Calculations on Al1 Ba2 Mo1 O6 (I4/mmm) with r²SCAN+U yield a theoretical band gap of 0.86 eV.

Calculations on Br6 Cs2 Li1 Mn1 (P-3m1) with r²SCAN+U+rVV10 yield a theoretical band gap of 0.00 eV.

Calculations on Cu3 Si1 (P63/mmc) with r²SCAN yield a theoretical band gap of 0.00 eV.

With HSE, we obtain for Nb1 O4 Sc1 (I41/a) a theoretical band gap of 4.95 eV. As measured, Nb1 O4 Sc1 (monoclinic wolframite-type, P2/c) has a band gap of 4.8 eV (powder, UV-vis diffuse reflectance).

With r²SCAN+rVV10, we obtain for Bi2 Ca1 Mg1 Ra1 (Cmc21) a theoretical band gap of 0.56 eV.

Calculations on cubic KTaO3 with GW (G0W0@r²SCAN) yield a theoretical band gap of 3.90 eV. In the lab, KTaO3 (Pm-3m) shows a band gap of 3.5 eV (perovskite).

With r²SCAN, we obtain for N6 Sr3 U1 Y2 (C2/m) a theoretical band gap of 1.65 eV.

Calculations on ordered TlI0.8Cl0.2 (I4) with r²SCAN+rVV10 yield a theoretical band gap of 2.33 eV.

Calculations on KH3F4 (R-3c) with GW (G0W0@r²SCAN) yield a theoretical band gap of 13.12 eV.

Calculations on O4 Sn1 Sr2 (Pbam) with r²SCAN yield a theoretical band gap of 3.10 eV. As measured, O4 Sn1 Sr2 (Cmce) has an optical gap of 4.6 eV (roughly, at an unstated temperature, by optical absorption).

With HSE, we obtain for Cd1 P1 Rb1 (P-6m2) a theoretical band gap of 0.89 eV.

With HSE, we obtain for Ag1 Cr1 S2 (P63/mmc) a theoretical band gap of 1.97 eV.

Calculations on Ta5Cr4Al (P4/mmm) with r²SCAN yield a theoretical band gap of 0.00 eV.

Calculations on theta-Al2O3 (C2/m) with GW (G0W0@r²SCAN) yield a theoretical band gap of 8.07 eV. As measured, it has a band gap of 7.4 eV (θ).

With r²SCAN, we obtain for Bi2 Nb1 Zr6 (P-62m) a theoretical band gap of 0.00 eV.

Calculations on Na3DyY2S6 (C2/m) with HSE (remark: 4f levels left out) yield a theoretical band gap of 3.24 eV.